DFT results

Within r²SCAN+D3(BJ), I₆MgTh [P-31m, no. 162] is found to have an effective mass of electrons of 1.13 mₑ.
Within PET-OMAD-S (machine-learned potential), HfSeTe [F-43m, no. 216] is found to have a G_VRH of 20.74 GPa, a Hill-averaged Young's modulus of 52.15 GPa, an elastic stiffness coefficient c11 of 58.00 GPa, an elastic stiffness coefficient c12 of 24.66 GPa, an elastic stiffness coefficient c44 of 24.01 GPa and a Poisson's ratio (Voigt–Reuss–Hill average) of 0.257.
YZrIr2Al [I-4m2] was studied in DFT-r2SCAN, where its density of states within about 0.2 eV of the Fermi energy equals 0.713 states/eV per atom.
Within LAK, ordered Hg₀.₂Cd₀.₈Se₀.₈Te₀.₂ [Imm2, no. 44] is found to have a directional harmonic mean hole mass ⟨1/mh*⟩⁻¹ of 0.228 mₑ.
As₂BiGa₄P [I-4, no. 82] (ε_biax = +0.8% in the (110) plane) was studied in DFT-r2SCAN, where its lowest zone-centre optic mode frequency (negative when imaginary) equals 66.62 1/cm.
Within RS-DDH, LuOH [R-3m] is found to have a calculated bandgap of 4.53 eV.
Within DFT-HSE06, HfPt [P2₁/m, no. 11] is found to have an atomic volume of 18.6 Å^3/atom. Experiment gives HfPt (Pm-3m) a volume of 16.85 Å³/atom (diffraction).
Within DFT-HSE06, Hf5ZrC2 [C2/m] is found to have a calculated bandgap of 0.00 eV.
AgCaH₆Rh [F-43m, no. 216] (uniaxial strain ∥ [001]: -1.5%) was studied in DD-r²SCANH, where its calculated bandgap equals 3.87 eV.
Within DFT-r2SCAN, RbScO2 [P63/mmc] (-2% uniaxial strain along [1-100]) is found to have a cell parameter a of 3.206 Å, a unit cell dimension c of 12.82 Å, a ρ_calc of 4.666 g/cm^3, a mean nearest-neighbour (NN) spacing of 2.305 Å, a d_min(O–first shell) of 2.134 Å and a longest O bond length in the first coordination shell of 2.164 Å. Experimentally, unstrained RbScO2 (β, P63/mmc) has a = 3.25, c = 12.79 Å (X-ray diffraction).
AgBaScTe₃ [Cmcm, no. 63] was studied in DFT-PBEsol (remark: doubtful: the gap is so narrow that the bands may be inverted), where its directional harmonic mean hole mass ⟨1/mh*⟩⁻¹ equals 0.243 mₑ.
Within DFT-PBEsol, Co₂Ge₂Y [I4/mmm, no. 139] (ε_biax = -1.5% in the (001) plane) is found to have an atomic volume of 15.0 Å^3/atom.
Within r²SCAN+D3(BJ), H₂IRb [Pmmn, no. 59] is found to have a ρ_calc of 3.267 g/cm^3, a mean nearest-neighbour (NN) spacing of 1.916 Å, a cell parameter a of 5.095 Å, a length of lattice vector b of 5.413 Å and a ⟨dNN⟩ (Rb site, 2-fold coordination) of 3.121 Å.
Within DFT-r2SCAN, Cu₃P₂ (tricopper diphosphide) [P-4m2, no. 115] is found to have a density of states within about 0.2 eV of the Fermi energy of 0.388 states/eV per atom, a direction-averaged Drude plasma frequency of 7.047 eV, a Drude ħω_p (ab-plane component) of 7.870 eV, a ħω_p,c of 5.011 eV, a mean ρ0 × λ over crystal directions of 8.394 10⁻¹⁶ Ω m² and a bulk resistivity × MFP, basal plane of 6.876 10⁻¹⁶ Ω m².
AuGa₂Mg₄Pt₃ [C2, no. 5] (ε_biax = +2% in the (001) plane) was studied in DFT-PBEsol, where its lowest zone-centre optic mode frequency (negative when imaginary) equals 49.30 1/cm.
Within DFT-HSE06, Br₄Cu₂LiTl [I222, no. 23] is found to have a ρ_calc of 4.596 g/cm^3, a mean nearest-neighbour (NN) spacing of 2.472 Å, a cell parameter a of 6.828 Å, a length of lattice vector b of 8.087 Å, a unit cell dimension c of 8.612 Å and a ⟨dNN⟩ (Tl site, 8-fold coordination) of 3.545 Å.
Within DFT-HSE06, ordered In₀.₄Ga₀.₂Al₀.₄N [R3m, no. 160] is found to have a calculated bandgap of 1.84 eV.
Within DFT-PBEsol, Al₃CuLa₂ [P3m1, no. 156] is found to have an E_form of -0.35 eV/atom.
Within DFT-r2SCAN, CdHg4S5 [Imm2] is found to have a lowest zone-centre optic mode frequency (negative when imaginary) of 19.76 1/cm.
Within DFT-r2SCAN, MgSb₂Si [Cm, no. 8] is found to have a mean first-shell distance ⟨R⟩ for the Sb site of 2.616 Å.
Within DFT-HSE06, ordered Cs₀.₅Rb₀.₅SnBr₃ [R32, no. 155] is found to have a maximum zone-centre vibrational frequency of the computational cell of 149.8 1/cm.
Within DFT-r2SCAN, Al₄NbTi₃ [C2/m, no. 12] is found to have an atomic volume of 16.2 Å^3/atom.
Y2NiZnSi2 [Pmm2] (at 2.5 GPa) was studied in DFT-r2SCAN, where its lowest zone-centre optic mode frequency (negative when imaginary) equals 115.0 1/cm.
Within optB88-vdW, Mg2Al3InO8 [Cm] is found to have a calculated smallest direct gap of 3.083 eV.